According to PBE, B2 PdMn (remark: not the ground state) has a density of electronic states g(E) within roughly 0.2 eV on either side of the Fermi level of 0.562 states/eV per atom, a spin polarization around the Fermi energy of -51.37 % and a largest local spin magnetic moment μ_spin of 3.846 Bohr magnetons. Measurements on PdMn (P4/mmm) find an ordered moment of 4.4 μB (for Mn, neutron diffraction).
At the PBEsol level, cubic ordered Hf0.75Zr0.25N (Pm-3m) shows a volume per atom of 11.5 Å3/atom.
At the PET-MAD-S 1.6 (machine-learned potential) level, elpasolite Cs2LiYCl6 (Fm-3m) (+1% uniaxial strain along [110]) shows a strain energy of 0.271 meV per atom and a uniaxial stress σ (positive in tension) of 0.306 GPa.
According to Stillinger-Weber (force field), cubic ordered Cd0.75Zn0.25Se (P-43m) has a volume per atom of 26.4 Å3/atom.
According to PBEsol, tetragonal ordered Hf0.4Zr0.6O2 (I4/mmm) (+2% equibiaxial strain in (001), other strain components zero) has a CBM effective mass of 0.83 m0.
At the HSE06 level, orthorhombic ZnGeN2 (Pna21) shows a theoretical minimum direct band gap of 3.257 eV. In experiments on ZnGeN2 (Pna21), the band gap is 3.4 eV (direct).
At the PET-OMat-S (machine-learned potential) level, MgRhGe3 (I4mm) (remark: without LO-TO splitting) shows a top zone-centre optical mode of 241 1/cm.
At the LDA level, rhombohedral Cd6Se5Te (R3) (uniaxially strained by -1% along [0001]) shows a lattice parameter a of 7.479 Å, a unit-cell edge length c of 20.91 Å, a crystallographic density Dx of 5.887 g/cm^3, a mean nearest-neighbour (NN) spacing of 2.618 Å, a shortest Se nearest-neighbour distance of 2.596 Å and a d_max from Se to its first coordination shell of 2.634 Å.
At the PBE+U level, rhombohedral K4CrPtF12 (R-3m) shows a net magnetic moment μ of 0.11 Bohr magnetons per atom.
At the revPBE level, PbHgSSe (P3m1) (at 2 GPa) shows a theoretical minimum direct band gap of 0.418 eV.
According to PW91, monoclinic Ga2AlAs3 (Cm) has an orientationally averaged effective hole mass (harmonic average) of 0.095 m0.
According to PET-OMat-S (machine-learned potential), rhombohedral Fe3InO6 (R3) has a bulk elastic modulus of 172 GPa.
According to r2SCANh, rutile hafnium dioxide has a theoretical minimum direct band gap of 5.389 eV. In experiments on HfO2 (phase not stated), the smallest direct gap is 5.9 eV.
At the PBE level, monoclinic CdCoSeTe (Cm) (keeping the CdMnSeTe lattice) shows a density of electronic states g(E) within roughly 0.4 eV on either side of the Fermi level of 0.495 states/eV per atom and a largest local spin magnetic moment μ_spin of 2.042 Bohr magnetons.
At the revTPSS level, SnGeO4 (I-4m2) (remark: doubtful: it includes the strain energy of another functional's geometry) shows an E_form of -1.63 eV/atom.
At the PBE+U level, trigonal Sr3CoV2O9 (P-3m1) shows a net magnetic moment μ of 0.20 Bohr magnetons per atom.
According to r²SCAN, Zr6CN5 (P2/m) (+3.6% uniaxial strain along [100]) has a lattice parameter a of 5.857 Å, a lattice constant b of 3.236 Å, a unit-cell edge length c of 7.895 Å, a crystallographic density Dx of 6.984 g/cm^3, a mean nearest-neighbour (NN) spacing of 2.297 Å and a shortest N nearest-neighbour distance of 2.283 Å.
At the MEAM (force field) level, cubic Fe15Co (Pm-3m) shows a volume per atom of 11.7 Å3/atom.
At the PBEsol level, D019 trititanium aluminide (-0.75% biaxial strain parallel to (0001)) shows a volume per atom of 15.9 Å3/atom. In the lab, unstrained Ti3Al (P63/mmc) shows a volume of 16.72 Å³/atom (300 K, diffraction).
According to MACE-MPA-0 (machine-learned potential), K2MnPI (Ima2) (remark: not the ground state; without LO-TO splitting) has a top zone-centre optical mode of 326 1/cm.
At the PBE0@PBE level, trigonal HfPtS2Se2 (P3m1) (uniaxially strained by +1% along [1-100]) shows a theoretical minimum direct band gap of 2.697 eV.
At the r²SCAN level, wurtzite AlN (P63mc) (+1% uniaxial strain along [11-20]) shows a volume per atom of 10.4 Å3/atom. Experiment gives unstrained AlN (P63mc) a volume of 10.43 Å³/atom (diffraction).
According to PBE0, NaYZr2O6 (Amm2) has a theoretical VBM–CBM gap of 5.60 eV.
At the PBEsol level, a 2D slab of cobalt dibromide (+0.8% uniaxial strain along the shortest lattice vector) shows a net magnetic moment μ of 1.00 Bohr magnetons per atom.